According to DFT (PBEsol), orthorhombic InScYN$_{3}$ (space group #44) (-1.5% biaxial strain in the (001) plane) has an average volume per atom of 12.5 Å^3/atom.
At the DFT (r2SCAN) level, Mg3Mn2HgSe6 (space group P3m1) (remark: not the ground state) shows an average volume per atom of 26.6 Å^3/atom.
According to hybrid DFT (HSE06), orthorhombic Mg$_{4}$S$_{2}$SeTe (space group #38) has an average volume per atom of 26.1 Å^3/atom.
At the DFT-LDA level, monoclinic ScBS$_{3}$ (space group #12) shows an average volume per atom of 15.5 Å^3/atom.
According to DFT (r2SCAN), orthorhombic Si$_{2}$CN$_{4}$ (space group #41) (+1% biaxial strain in the (001) plane) has an average volume per atom of 13.4 Å^3/atom.
According to DFT (PBEsol), tetragonal PdPt (space group #141) has an average volume per atom of 14.7 Å^3/atom.
At the PET-OMat-S (machine-learned potential) level, trigonal ScY$_{3}$C$_{2}$Te$_{2}$ (space group #156) shows an average volume per atom of 21.4 Å^3/atom.
At the PET-MAD-S 1.6+D3(BJ) (machine-learned potential) level, tetragonal Al$_{2}$PAs (space group #115) shows an average volume per atom of 21.4 Å^3/atom.
At the DFT (PBEsol) level, trigonal AlCo$_{2}$Si$_{2}$ (space group #164) (+3% biaxial strain in the (0001) plane) shows an average volume per atom of 12.6 Å^3/atom.
According to SCAN+rVV10, hexagonal SrHOBr (space group #186) has an average volume per atom of 19.8 Å^3/atom.
According to r2SCAN+SOC, orthorhombic Mo$_{3}$Nb$_{2}$Hf (space group #38) has an average volume per atom of 17.2 Å^3/atom.
According to HISS, L21 AlFeCo$_{2}$ (-1% biaxial strain in the (001) plane) has an average volume per atom of 11.6 Å^3/atom.
At the DFT (PBEsol) level, rhombohedral Pb$_{3}$Si$_{5}$Ge$_{8}$ (space group #160) shows an average volume per atom of 24.8 Å^3/atom.
According to MACE-MPA-0 (machine-learned potential), Ti2W (space group I4/mmm) has an average volume per atom of 16.8 Å^3/atom.
At the DFT-LDA level, hexagonal Mo$_{2}$WSe$_{2}$Te$_{4}$ (space group #187) (-1.5% biaxial strain in the (0001) plane) shows an average volume per atom of 22.7 Å^3/atom.
According to DFT (r2SCAN), monoclinic Au$_{10}$WMo (space group #12) has an average volume per atom of 17.5 Å^3/atom.
According to DFT (r2SCAN), monoclinic ZrSi (space group #11) has an average volume per atom of 17.6 Å^3/atom. As measured, ZrSi (Cmcm) has a volume of 17.49 Å³/atom (diffraction).
According to DFT (PBEsol), orthorhombic ZrZn$_{2}$O$_{4}$ (space group #74) has an average volume per atom of 11.7 Å^3/atom.
At the DFT (r2SCAN) level, tetragonal CuZr$_{4}$In (space group #123) shows an average volume per atom of 21.0 Å^3/atom.
According to SG4, BaYAg4 (space group C2/m) has an average volume per atom of 24.5 Å^3/atom.
At the DFT (PBEsol) level, Cs2Pb2O3 (space group I213) shows an average volume per atom of 26.4 Å^3/atom.
At the WC level, wurtzite MgSe (space group P63mc) (+2.4% biaxial strain in the (10-10) plane) shows an average volume per atom of 26.8 Å^3/atom.
According to DFT (PBEsol), IrGaS (space group Pmn21) has an average volume per atom of 16.0 Å^3/atom.
According to DFT (r2SCAN), hexagonal VHf$_{2}$C (space group #194) has an average volume per atom of 16.1 Å^3/atom.
According to PET-MAD-S 1.6 (machine-learned potential), trigonal HgCd$_{2}$Mg$_{3}$S$_{6}$ (space group #156) has an average volume per atom of 24.2 Å^3/atom.
According to AM05, cubic AgLiPtSb (space group #216) has an average volume per atom of 16.6 Å^3/atom.
At the DFT (PBEsol) level, trigonal Al$_{2}$GaN$_{3}$ (space group #164) (at 2 GPa) shows an average volume per atom of 8.6 Å^3/atom.
According to DFT (PBEsol), monoclinic InTlRb$_{2}$O$_{4}$ (space group #10) (+1% biaxial strain in the (010) plane) has an average volume per atom of 16.2 Å^3/atom.
At the mBEEF level, BaIrNiCu (space group R3m) (-0.8% biaxial strain in the (0001) plane) shows an average volume per atom of 20.5 Å^3/atom.
At the DFT (PBEsol) level, NbNi4Al5 (space group P4/mmm) shows an average volume per atom of 12.6 Å^3/atom.
At the DFT (PBEsol) level, tetragonal KCsS (space group #129) shows an average volume per atom of 34.7 Å^3/atom.
According to r2SCANh, trigonal Ag$_{2}$CaTe$_{2}$ (space group #164) has an average volume per atom of 27.6 Å^3/atom.